Benchmark for MgAl2Ge2 (P-3m1)

### Lattice constant a
| source | value | notes |
|---|---|---|
| PBEsol | 4.095 Å | calculated |
| r2SCAN | 4.093 Å | calculated |
| expt. | 4.117 Å | X-ray powder diffraction |

### Lattice constant c
| source | value | notes |
|---|---|---|
| PBEsol | 6.712 Å | calculated |
| r2SCAN | 6.77 Å | calculated |
| expt. | 6.787 Å | X-ray powder diffraction |